First-principles data

gamma-TiCu [#129] (+1% biaxial strain in (100), no Poisson relaxation) was studied in WC (remark: doubtful: it includes the strain energy of another functional's geometry), where its E_strain equals 3.109 meV atom⁻¹.

argutite (germanium dioxide) (uniaxial strain ∥ [100]: +0.8%) was studied in WC, where its volume equals 10 Å³ per atom. When unstrained GeO2 (P42/mnm) is measured, the volume is 9.20 Å³/atom (diffraction).

3C-SiC [F-43m] was studied in GW (G0W0@PBE), where its theoretical E_gap equals 2.1 eV. In experiments on it, the band gap is 2.2 eV (β (cubic, diamond-type)).

Within PBE, ordered In₀.₅Al₀.₅Sb [#115] is found to have a modulus of rigidity (Hill average) of 24.14 GPa, an isotropic Young's modulus in the Voigt–Reuss–Hill (VRH) scheme of 61.08 GPa, an elastic modulus C11 of 80.40 GPa, an elastic modulus C12 of 18.13 GPa and an elastic modulus C13 of 32.12 GPa.

Within PBE, a sheet of BiSbSe₂Te is found to have an EA of 4.8 eV.

ordered Hf₀.₂₅Ti₀.₇₅O₂ [#12] (uniaxial strain ∥ [010]: -3%) was studied in PBEsol, where its volume equals 11 Å³ per atom.

Within HSE06, greenockite (cadmium sulfide) is found to have a theoretical minimum direct band gap of 2.274 eV. Experiment gives CdS (P63mc) a band gap of 2.4 eV (295 K).

Within RPBE+D3, tin dioxide [#154] is found to have a ΔEf of -1.3 eV atom⁻¹. In the lab, SnO2 (tetragonal, P42/mnm) shows a formation enthalpy of -580.7 kJ/mol (298 K).

Within PBEsol, manganese telluride [#63] is found to have an electronic density of states near the Fermi level (within about 0.4 eV) of 0.704 states/eV per atom and a max. atomic spin moment ms of 3.404 μ_B. Measurements on MnTe (NiAs type, P63/mmc) find an ordered moment of 5 μB (for Mn).

Within PBEsol, RuCuAl₂ [#123] (-3% biaxial strain parallel to (100)) is found to have a volume of 13 Å³ per atom.

Mg₂Co₃Ni₃C₂ [#115] (+3% biaxial strain parallel to (001)) was studied in LDA, where its volume equals 11 Å³ per atom.

Within PBE+D3(BJ), BaMg2P2 [P-3m1] (+2.4% biaxial strain in the (10-10) plane) is found to have a volume of 25 Å³ per atom.

MnFePtNi [#47] was studied in MACE-MPA-0 (machine-learned potential), where its incompressibility equals 183 GPa.

ordered In₀.₅Al₁.₅O₃ [#146] was studied in PBEsol, where its modulus of rigidity (Hill average) equals 116.6 GPa, its isotropic Young's modulus in the Voigt–Reuss–Hill (VRH) scheme equals 296.0 GPa, its elastic modulus C11 equals 407.7 GPa, its elastic modulus C12 equals 160.3 GPa and its elastic modulus C13 equals 111.7 GPa.

Within PBE, rhombohedral nickel subsulfide (+1.5% biaxial strain parallel to (0001)) is found to have a volume of 14 Å³ per atom. In experiments on unstrained Ni3S2 (R32), the volume is 13.50 Å³/atom (diffraction).

Zr₄CN₃ [#47] was studied in PBEsol, where its volume equals 12 Å³ per atom.

HfAuAl [#216] was studied in optB88-vdW, where its volume equals 21 Å³ per atom.

ordered Sn₀.₁₂₅Si₀.₃₇₅Ge₀.₅ [#115] was studied in PBEsol, where its theoretical E_gap equals 0.2 eV.

wurtzite germanium carbide [#186] (P = 3 GPa) was studied in PBEsol, where its a-axis lattice constant equals 3.200 Å, its length of lattice vector c equals 5.268 Å, its ρ_calc equals 6.015 g/cm^3, its average nearest-neighbor distance equals 1.962 Å, its shortest C–X distance (X in the first shell) equals 1.962 Å and its distance from C to its farthest first-shell neighbor equals 1.973 Å.

Ga₂AlN₃ [#156] was studied in PBE, where its CBM effective mass equals 0.22 m₀.

Within r²SCAN, GdYO₃ [#156] (keeping the LaYO₃ lattice) is found to have a magnetic moment per atom of 1.4 μB/atom.

Within PBE, a sheet of BiInSb₄Te₉ (+0.8% equibiaxial in-plane strain) is found to have a harmonic mean of the directional hole effective masses of 0.412 m₀.

SnSSe [#186] (P = 1 GPa) was studied in r2SCAN+rVV10, where its electronic density of states near the Fermi level (within about 0.2 eV) equals 0.286 states/eV per atom.

Within PBE, Cu₆SeS₅ [#156] (P = 4.5 GPa) is found to have an electronic density of states near the Fermi level (within about 0.4 eV) of 0.315 states/eV per atom.